Q: What does DFT-HSE06 give for the Cr1 K1 Li1 O4(1 0 0) surface (I-4) (11.0 Å film)?
A: The EA is 2.44 eV.

Q: What does DFT-HSE06 give for the trigonal lithium hexafluorozirconate(11-20) surface (5.0 Å film)?
A: The EA is 1.46 eV.

Q: What does DFT-PBEsol give for the Be1 Te2 Zn1(0 1 0) surface (Pmc21) (21.4 Å film)?
A: The EA is 3.34 eV.

Task: estimate the r2SCAN+D3(BJ) result for the O6 Pd2 Zr1(11-20) surface (P-31m) (7.6 Å film).
Answer: EA 6.51 eV

Q: What does r2SCAN+rVV10+SOC give for the (010) surface of Pb2CdSe2Te (Immm) (6.1 Å film)?
A: The EA is 3.84 eV.

Q: What does HISS give for the (10-11) surface of SrMn2F6 (P-31m) (7.0 Å film)?
A: The EA is 1.71 eV.

Task: estimate the PBEsol+D3(BJ) result for a sheet of BaBi2O4 (R-3m) (2 layers).
Answer: EA 2.11 eV

Task: estimate the DFT-r2SCAN result for the (100) surface of EuF3 (Pnma) (9.9 Å film).
Answer: EA 6.55 eV

Q: What does r2SCAN+rVV10 give for a free-standing 2D crystal of Hf2 Se6 Zr1 (C2/m) (2 layers)?
A: The EA is 5.10 eV.

Task: estimate the DFT-HSE06 result for the Mg3 Se2 Te1(0 1 0) surface (Cc) (6.5 Å film).
Answer: EA 3.03 eV

Q: What does DFT-PBEsol give for the (11-20) surface of NaGeBiTe3 (P3m1) (6.5 Å film)?
A: The EA is 4.06 eV.

Task: estimate the r2SCAN-L result for a free-standing 2D crystal of ordered W0.5Mo0.5S2.
Answer: EA 4.19 eV

Task: estimate the vdW-DF2 result for the (3 1 1) facet of cuprous oxide (Cu2O) (Pn-3m) (6.4 Å film).
Answer: EA 4.68 eV
Experiment gives Cu2O (cuprite, Pn-3m) an electron affinity of 3.3 eV (approximate).

Task: estimate the DFT-r2SCAN result for the (11-20) surface of CsAuF6 (R-3m) (12.1 Å film).
Answer: EA 6.35 eV

Task: estimate the DFT-r2SCAN result for the Cu2 Mg1 S2 Se2 Si1(1 1 0) surface (Fmm2) (11.0 Å film).
Answer: EA 4.17 eV

Q: What does DFT (LDA) give for a free-standing 2D crystal of ordered Hf0.75Ti0.25S0.5Se1.5 (C2) (1 layer)?
A: The EA is 5.56 eV.

Q: What does DFT-PBEsol give for the (11-20) facet of rubidium oxide (Rb2O) (R-3m) (6.3 Å film) (remark: doubtful: the cells may differ in a second way, such as a distortion that only some of them made, so their differences needn't come from the stated change)?
A: The EA is 1.52 eV.

Q: What does DFT-r2SCAN give for the (11-20) surface of KNaTeBr6 (P312) (7.3 Å film)?
A: The EA is 4.35 eV.

Task: estimate the HSE12 result for the F6 Mg1 Pb1(11-20) surface (R-3) (13.3 Å film).
Answer: EA 5.99 eV

Q: What does DFT-HSE06 give for the half-Heusler ScNiSb(1 1 0) surface (8.5 Å film)?
A: The EA is 3.44 eV.

Q: What does DFT-HSE06 give for the (110) surface of Rb2Te5 (C2/m) (6.7 Å film)?
A: The EA is 2.38 eV.

Task: estimate the DFT-r2SCAN result for the (100) surface of Ra2MgF6 (I4/mmm) (8.2 Å film).
Answer: EA 1.11 eV

Q: What does DFT-r2SCAN give for the Ag2 S1 Sn1 Te2(1 0 0) surface (Cmc21) (13.2 Å film)?
A: The EA is 4.54 eV.

Task: estimate the DFT-HSE06 result for the Ag1 Li1 O4 S1(1 0 0) surface (I-4) (10.1 Å film).
Answer: EA 3.22 eV

Task: estimate the DFT (LDA) result for the Cu1 Se3 Tl1 Zr1(1 1 0) surface (Cmcm) (11.0 Å film).
Answer: EA 4.42 eV

Q: What does r2SCAN+rVV10 give for the Cl6 Hg1 K2 Mn1(1 1 0) surface (P-1) (7.2 Å film) (remark: not the ground state)?
A: The EA is 3.71 eV.

Q: What does HLE16 give for a free-standing 2D crystal of digallium pentatelluride (Ga2Te5) (Cmc21) (1 layer)?
A: The EA is 4.86 eV.

Q: What does DFT-HSE06 give for the Nb1 O4 Rh1(0 1 0) surface (P2/c) (17.1 Å film)?
A: The EA is 5.45 eV.

Task: estimate the HSE12s result for the Pb3 Se2 Te1(10-10) surface (P-3m1) (11.4 Å film).
Answer: EA 3.92 eV

Q: What does DFT-HSE06 give for the (110) surface of SnSe (I4/m) (12.1 Å film)?
A: The EA is 3.74 eV.
In the lab, SnSe (orthorhombic (GeS-type, Pnma)) shows an electron affinity of 4.03 eV ((100) face, photoemission plus optical absorption).

Q: What does rev-vdW-DF2 give for a sheet of YHBrI (R3m) (1 layer) (remark: doubtful)?
A: The EA is 3.05 eV.

Q: What does HLE16 give for the Cu1 Ga1 O1 S1(0 0 1) surface (P21/c) (8.8 Å film)?
A: The EA is 4.58 eV.